formula  space group  measured  functional  remark  calculated energy gap [eV]
Y4AsP2S  #10  -  r²SCAN  -  0.0
CuSnAs  P3m1  -  r²SCAN  -  0.0
In2SnS4  #62  -  r²SCAN  -  1.0
Gd2W2O9  #60  -  HSE06  -  3.8
Ac2ZnTiO6  P4mm  -  HSE06  -  3.6
ScGeTe  P4/nmm  -  HSE06  -  0.0
Y7CoS5  #63  -  r²SCAN  -  0.0
RhSeCl  #156  RhSeCl (P63mc): band gap = 1.4 eV (powder, 295 K, transmission EELS onset)  r2SCAN+rVV10  -  1.4
Cs2LiAmCl6  #225  -  HSE06  -  3.0
In2SbP  #115  -  HSE06  -  0.4
PaHBr2  #160  -  HSE06  -  0.2
Rb2MnFeH6  #164  -  HSE06  -  3.0
Ca2MnP2  #72  -  HSE06  -  2.0
Bi3MnO6  Cmc21  -  HSE06  -  1.9
C14H10FN3O  #2  -  HSE06  -  2.5
YCuSe2  #113  -  HSE06  -  2.0
KAgSnBr6  P-31c  -  r2SCAN+rVV10  -  1.5
indium(I) sulfide  #157  -  HSE06  -  0.0
PrEr3S6  P21/m  -  HSE06  4f levels left out  1.8
LiGaSiO4  #33  -  HSE06  -  6.2
YAgBi2  #129  -  r2SCAN+rVV10  -  0.0
Sr3InGaSn2  Imm2  -  HSE06  -  0.0
barium indate  #12  Ba2In2O5 (Ima2): optical gap = 2.94 eV (at an unstated temperature, by diffuse reflectance spectroscopy, on a polycrystal)  HSE06  -  3.2
K3TmBi2S6  C2/m  -  HSE06  4f levels left out  2.8
La2Rh3PtIn2  #156  -  r²SCAN  -  0.0
SrMgAg2Zn2  #164  -  r²SCAN  -  0.0
SrZnSi  #187  -  HSE06  -  0.0
Cs2Cd2Te2S  C2/m  -  HSE06  -  2.5
PdSiSb  P21/c  -  r²SCAN  -  0.0
Sr4Ca3MnO8  #166  -  HSE06  -  4.1
NaCaLaCl6  #163  -  HSE06  -  6.2
ZnMoTeO6  #18  -  HSE06  -  4.1